formula; symmetry; system; functional; result; experiment
BaXeF₈; I4̄; -; PBEsol, harmonic; "lowest zone-centre optic phonon wavenumber calculated with PBEsol (negative when imaginary) 56 cm^-1; highest Γ-point phonon frequency without LO-TO splitting (PBEsol) 504 cm^-1; lowest cell-doubling zone-boundary phonon frequency from PBEsol (imaginary frequencies given as negative) -14 cm^-1; GGA-PBEsol frequency of the leading phonon instability (negative, 0 if absent) -14 cm^-1; maximum phonon frequency (PBEsol) 524 cm^-1"; -
KWF₇; R3; -; PBEsol, harmonic; "lowest zone-centre optic phonon wavenumber calculated with PBEsol (negative when imaginary) 5 cm^-1; highest Γ-point phonon frequency without LO-TO splitting (PBEsol) 690 cm^-1; lowest cell-doubling zone-boundary phonon frequency from PBEsol (imaginary frequencies given as negative) -32 cm^-1; GGA-PBEsol frequency of the leading phonon instability (negative, 0 if absent) -32 cm^-1; maximum phonon frequency (PBEsol) 692 cm^-1"; -
Cu₃Mg₄ZrO₁₂; Im3̄; -; PBEsol, harmonic; "lowest zone-centre optic phonon wavenumber calculated with PBEsol (negative when imaginary) -246 cm^-1; highest Γ-point phonon frequency without LO-TO splitting (PBEsol) 632 cm^-1; lowest cell-doubling zone-boundary phonon frequency from PBEsol (imaginary frequencies given as negative) -239 cm^-1; GGA-PBEsol frequency of the leading phonon instability (negative, 0 if absent) -246 cm^-1; maximum phonon frequency (PBEsol) 640 cm^-1"; -
KAgSe; P6₃/mmc; element: K; PBEsol, harmonic; "lowest zone-centre optic phonon wavenumber calculated with PBEsol (negative when imaginary) 43 cm^-1; highest Γ-point phonon frequency without LO-TO splitting (PBEsol) 160 cm^-1; lowest cell-doubling zone-boundary phonon frequency from PBEsol (imaginary frequencies given as negative) 29 cm^-1; GGA-PBEsol frequency of the leading phonon instability (negative, 0 if absent) 0 cm^-1; maximum phonon frequency (PBEsol) 198 cm^-1; mean vibrational frequency calculated with the PBEsol functional 105 cm^-1"; -
SrZrO3; R-3c; -; PBEsol, harmonic; "lowest zone-centre optic phonon wavenumber calculated with PBEsol (negative when imaginary) -47 cm^-1; highest Γ-point phonon frequency without LO-TO splitting (PBEsol) 791 cm^-1; lowest cell-doubling zone-boundary phonon frequency from PBEsol (imaginary frequencies given as negative) 46 cm^-1; GGA-PBEsol frequency of the leading phonon instability (negative, 0 if absent) -47 cm^-1; maximum phonon frequency (PBEsol) 791 cm^-1"; -
Cs₂HgZnF₆; Fm3̄m; -; PBEsol, harmonic; "lowest zone-centre optic phonon wavenumber calculated with PBEsol (negative when imaginary) 74 cm^-1; highest Γ-point phonon frequency without LO-TO splitting (PBEsol) 438 cm^-1; lowest cell-doubling zone-boundary phonon frequency from PBEsol (imaginary frequencies given as negative) 55 cm^-1; GGA-PBEsol frequency of the leading phonon instability (negative, 0 if absent) 0 cm^-1; maximum phonon frequency (PBEsol) 438 cm^-1; mean vibrational frequency calculated with the PBEsol functional 164 cm^-1"; -
CaGeSe₂; R3̄m; -; PBEsol, harmonic; "lowest zone-centre optic phonon wavenumber calculated with PBEsol (negative when imaginary) 66 cm^-1; highest Γ-point phonon frequency without LO-TO splitting (PBEsol) 219 cm^-1; lowest cell-doubling zone-boundary phonon frequency from PBEsol (imaginary frequencies given as negative) 52 cm^-1; GGA-PBEsol frequency of the leading phonon instability (negative, 0 if absent) 0 cm^-1; maximum phonon frequency (PBEsol) 252 cm^-1; mean vibrational frequency calculated with the PBEsol functional 126 cm^-1"; -
Ni3Tl2S2; R-3m; element: Ni; PBEsol, harmonic; "lowest zone-centre optic phonon wavenumber calculated with PBEsol (negative when imaginary) 57 cm^-1; highest Γ-point phonon frequency without LO-TO splitting (PBEsol) 394 cm^-1; lowest cell-doubling zone-boundary phonon frequency from PBEsol (imaginary frequencies given as negative) 42 cm^-1; GGA-PBEsol frequency of the leading phonon instability (negative, 0 if absent) 0 cm^-1; maximum phonon frequency (PBEsol) 403 cm^-1; mean vibrational frequency calculated with the PBEsol functional 177 cm^-1"; -
Tl₂HgZnF₆; R3̄; -; PBEsol, harmonic; "lowest zone-centre optic phonon wavenumber calculated with PBEsol (negative when imaginary) 35 cm^-1; highest Γ-point phonon frequency without LO-TO splitting (PBEsol) 454 cm^-1; lowest cell-doubling zone-boundary phonon frequency from PBEsol (imaginary frequencies given as negative) 17 cm^-1; GGA-PBEsol frequency of the leading phonon instability (negative, 0 if absent) 0 cm^-1; maximum phonon frequency (PBEsol) 454 cm^-1; mean vibrational frequency calculated with the PBEsol functional 151 cm^-1"; -
Na₂MoO₄; Fd3̄m; -; PBEsol, harmonic; "lowest zone-centre optic phonon wavenumber calculated with PBEsol (negative when imaginary) 113 cm^-1; highest Γ-point phonon frequency without LO-TO splitting (PBEsol) 896 cm^-1; lowest cell-doubling zone-boundary phonon frequency from PBEsol (imaginary frequencies given as negative) 72 cm^-1; GGA-PBEsol frequency of the leading phonon instability (negative, 0 if absent) 0 cm^-1; maximum phonon frequency (PBEsol) 904 cm^-1; mean vibrational frequency calculated with the PBEsol functional 337 cm^-1"; highest zone-centre phonon 888 cm⁻¹ (cubic spinel, powder, 300 K, Raman spectroscopy)
CdB₂O₄; Ama2; -; PBEsol, harmonic; "lowest zone-centre optic phonon wavenumber calculated with PBEsol (negative when imaginary) 90 cm^-1; highest Γ-point phonon frequency without LO-TO splitting (PBEsol) 1098 cm^-1; lowest cell-doubling zone-boundary phonon frequency from PBEsol (imaginary frequencies given as negative) 76 cm^-1; GGA-PBEsol frequency of the leading phonon instability (negative, 0 if absent) 0 cm^-1; maximum phonon frequency (PBEsol) 1194 cm^-1; mean vibrational frequency calculated with the PBEsol functional 566 cm^-1"; -
IrSbTe; P213; -; PBEsol, harmonic; "lowest zone-centre optic phonon wavenumber calculated with PBEsol (negative when imaginary) 91 cm^-1; highest Γ-point phonon frequency without LO-TO splitting (PBEsol) 205 cm^-1; lowest cell-doubling zone-boundary phonon frequency from PBEsol (imaginary frequencies given as negative) 62 cm^-1; GGA-PBEsol frequency of the leading phonon instability (negative, 0 if absent) 0 cm^-1; maximum phonon frequency (PBEsol) 222 cm^-1; mean vibrational frequency calculated with the PBEsol functional 153 cm^-1"; -